## strontium zinc oxide (SrZnO$_{2}$) in P3$_{1}$21, No. 152
PBEsol results
computed lowest direct bandgap: 2.274 eV
measured: SrZnO2 (Pnma): band gap = 3.95 eV (nanostructure, optical absorption edge)

## Nb$_{2}$SrBa$_{3}$O$_{9}$ in P$\bar{3}$m1, No. 164, lutetium atom occupying a barium lattice site (Lu$_\text{Ba}$) (12-fold site), substitution level 1/9
PBEsol results
remark: doubtful: the cell's symmetry or starting geometry may have kept it from a lower structure
ΔE$_{sub}$: 1.50 eV

## dihafnium silicide (Hf$_{2}$Si) in I4/mcm, No. 140, zirconium atom occupying a hafnium lattice site (Zr$_\text{Hf}$), substitution level 1/16
HSE06 results
N(E) within ~0.4 eV of E$_{F}$: 0.304 states/eV per atom

## Sc$_{5}$Si$_{3}$ in P6$_{3}$/mcm, No. 193, niobium atom occupying a scandium lattice site (Nb$_\text{Sc}$) (8-fold site), substitution level 1/30
r2SCAN results
a: 7.879 Å
c-axis length: 5.801 Å
average distance from the impurity site to the 8 nearest atoms: 2.781 Å
atomic volume change ΔΩ/Ω$_{0}$: -0.767 %

## AlCuCoIr in F$\bar{4}$3m, No. 216, (110) face, 8.2 Å thick layer
HSE03 results
electron work function: 4.68 eV

## Ti$_{3}$CaBa$_{2}$F$_{18}$ in Immm, No. 71
PBEsol results
remark: doubtful
electron effective mass: 7.94 mₑ

## V$_{2}$ZrHfS$_{8}$ in C2/m, No. 12
rVV10 results
volume per atom: 20.3 Å3/atom

## MgCdHg2Se4 in I-42m, Ag substituting for Cd, 1 in 4
PBEsol results
ΔE$_{sub}$: 1.65 eV

## Ni$_{5}$Fe in P2/m, No. 10
PBEsol+DMFT results
maximum PM-phase persistent d-shell moment: 2.524 Bohr magnetons
maximum equal-time d-shell moment: 2.749 Bohr magnetons

## SnZrS$_{4}$ in P2$_{1}$, No. 4, (100) face, 12.5 Å thick layer
r2SCAN results
surface energy σ: 0.44 J/m²

## La2Zn3AlGe4 in P-4m2
PET-MAD-S 1.6 (machine-learned potential) results
bulk modulus: 76 GPa

## Pt$_{3}$Hf$_{2}$ in I4/mmm, No. 139, (001) face, 14.6 Å thick layer
PBEsol results
remark: doubtful
N(E) within ~0.2 eV of E$_{F}$: 0.823 states/eV per atom

## NiCo$_{2}$Rb$_{2}$S$_{4}$ in Fmmm, No. 69, palladium atom occupying a nickel lattice site (Pd$_\text{Ni}$), substitution level 1/4
HSE06 results
computed max. energy gap near E$_{F}$: 1.961 eV
computed energy of the lowest unoccupied state relative to the highest occupied state: 1.961 eV
total magnetic moment per cell: 8 Bohr magnetons
maximum local spin moment: 1.072 Bohr magnetons

## NiPt$_{2}$Co in Cm, No. 8, gold atom occupying a nickel lattice site (Au$_\text{Ni}$) (site 3 of 3), substitution level 1/12
r2SCAN results
a: 5.408 Å
lattice parameter b: 5.408 Å
c-axis length: 11.34 Å
average distance from the impurity site to the 12 nearest atoms: 2.731 Å
atomic volume change ΔΩ/Ω$_{0}$: 1.218 %

## chalcopyrite ZnSnAs2 in I-42d, In substituting for Zn, 1 in 8
PET-OMat-S (machine-learned potential) results
ΔE$_{sub}$: 0.24 eV

## SiAs, neutral As-on-Si antisite (site 2 of 3) in a sheet, 36-atom cell
r²SCAN+D4 results
electron work function: 4.04 eV